DFT results

Within r2SCAN, V6Sr5O18 [Pmmm] is found to have a largest atomic moment of 0.49 μB, a magnetisation of 0.00 T, a size of the spin polarisation at Fermi level of 0.00 % and a lead of parallel spins over the best other order of -5 meV per magnetic atom.
CuFeO2 (cuprous ferrite) [R-3] was studied in r2SCAN+U, where its largest atomic moment equals 3.76 μB, its magnetisation equals 0.00 T and its lead of parallel spins over the best other order equals -173 meV per magnetic atom. Experiment gives CuFeO2 (delafossite, rhombohedral, R-3m) a saturation moment per atom of 1.25 μB (powder, in a saturating field, 8 K, pulsed-field magnetization). Experiment gives CuFeO2 (R-3m) an ordered moment of 4.4 μB (for Fe, by neutron diffraction).
Within r2SCAN+U+rVV10, VAsO4F [P2/c] is found to have a largest atomic moment of 0.81 μB, a magnetisation of 0.00 T and a lead of parallel spins over the best other order of -7 meV per magnetic atom.
Ti3Y2B2 [P2/m] was studied in r2SCAN (remark: the magnetic order is undecided), where its largest atomic moment equals 0.87 μB, its magnetisation equals 0.18 T and its size of the spin polarisation at Fermi level equals 1 %.
Mn3CTe [P-4m2] was studied in r2SCAN, where its largest atomic moment equals 3.67 μB, its magnetisation equals 0.00 T, its size of the spin polarisation at Fermi level equals 0.00 % and its lead of parallel spins over the best other order equals -318 meV per magnetic atom.
Fe2NaSbO6 [Pbcm] was studied in r2SCAN+U, where its largest atomic moment equals 3.86 μB, its magnetisation equals 0.00 T and its lead of parallel spins over the best other order equals -210 meV per magnetic atom.
Within r2SCAN+rVV10, GeV2Se5 [P-1] is found to have a largest atomic moment of 1.59 μB, a magnetisation of 0.20 T, a size of the spin polarisation at Fermi level of 99 % and a lead of parallel spins over the best other order of 5 meV per magnetic atom.
Within r2SCAN, Ca2RuIn [Fm-3m] is found to have a largest atomic moment of 0.93 μB, a magnetisation of 0.00 T, a size of the spin polarisation at Fermi level of 0.00 % and a lead of parallel spins over the best other order of -27 meV per magnetic atom.
Within r2SCAN, FeBeS2 [R3m] (remark: the magnetic order is undecided) is found to have a largest atomic moment of 3.06 μB and a magnetisation of 0.00 T.
Within r2SCAN+U, MnLiF3 [R3c] is found to have a largest atomic moment of 4.23 μB, a magnetisation of 0.00 T and a lead of parallel spins over the best other order of -15 meV per magnetic atom.
Within r2SCAN, CaTi5Ag [P21/m] is found to have a largest atomic moment of 0.71 μB, a magnetisation of 0.01 T and a size of the spin polarisation at Fermi level of 9 %.
Within r2SCAN, FeHfSi3 [Immm] (remark: the magnetic order is undecided) is found to have a largest atomic moment of 0.14 μB, a magnetisation of 0.01 T, a size of the spin polarisation at Fermi level of 25 % and a lead of parallel spins over the best other order of 2 meV per magnetic atom.
CoNbF6 [Pc] was studied in r2SCAN+U, where its largest atomic moment equals 2.62 μB, its magnetisation equals 0.00 T and its lead of parallel spins over the best other order equals -3 meV per magnetic atom.
Within r2SCAN, Ge2TcO6 [P1] is found to have a largest atomic moment of 1.35 μB, a magnetisation of 0.00 T and a lead of parallel spins over the best other order of -158 meV per magnetic atom.
Cu3O4 [P2_1] was studied in r2SCAN+U, where its largest atomic moment equals 0.61 μB, its magnetisation equals 0.00 T and its lead of parallel spins over the best other order equals -36 meV per magnetic atom.
Within r2SCAN+rVV10, VAuSe3 [P-3m1] (remark: the magnetic order is undecided) is found to have a largest atomic moment of 1.18 μB, a magnetisation of 0.00 T, a size of the spin polarisation at Fermi level of 0.00 % and a lead of parallel spins over the best other order of 0.0 meV per magnetic atom.
TcMgO3 [R3c] was studied in HSE06, where its largest atomic moment equals 1.68 μB, its magnetisation equals 0.00 T and its lead of parallel spins over the best other order equals -99 meV per magnetic atom.
Fe2Al5Ge3 [Pmma] was studied in r2SCAN, where its largest atomic moment equals 1.61 μB, its magnetisation equals 0.00 T, its size of the spin polarisation at Fermi level equals 0.00 % and its lead of parallel spins over the best other order equals -94 meV per magnetic atom.
La2NiMnO6 (lanthanum nickel manganite) [P-1] was studied in PBE0, where its largest atomic moment equals 2.54 μB and its magnetisation equals 0.16 T. As measured, La2NiMnO6 (P21/c) has a saturation moment per atom of 0.42 μB (polycrystal, magnetization at 5 K). As measured, La2NiMnO6 (double perovskite) has an ordered moment of 3 μB (ceramic, for Mn, neutron diffraction).
Within r2SCAN, IrCu2O4 [P-1] is found to have a largest atomic moment of 0.56 μB, a magnetisation of 0.01 T, a size of the spin polarisation at Fermi level of 1 % and a lead of parallel spins over the best other order of -66 meV per magnetic atom.
VO2 [C2/c] was studied in r2SCAN+U (remark: the magnetic order is undecided), where its largest atomic moment equals 1.50 μB, its magnetisation equals 0.33 T and its lead of parallel spins over the best other order equals 1 meV per magnetic atom.
Within r2SCAN, RhCo2Si [Pnma] is found to have a largest atomic moment of 1.68 μB, a magnetisation of 0.00 T, a size of the spin polarisation at Fermi level of 0.00 % and a lead of parallel spins over the best other order of -49 meV per magnetic atom.
Heusler MnCo2Si was studied in r2SCAN+rVV10, where its largest atomic moment equals 3.06 μB, its magnetisation equals 1.35 T, its size of the spin polarisation at Fermi level equals 100 % and its lead of parallel spins over the best other order equals 186 meV per magnetic atom. Measurements on it find an ordered moment of 3.57 μB (Heusler, for Mn) and a saturation magnetisation of 1.256 T (L21).
RuCuLaSrO6 [Pc] was studied in r2SCAN+U, where its largest atomic moment equals 1.54 μB, its magnetisation equals 0.00 T and its lead of parallel spins over the best other order equals -18 meV per magnetic atom.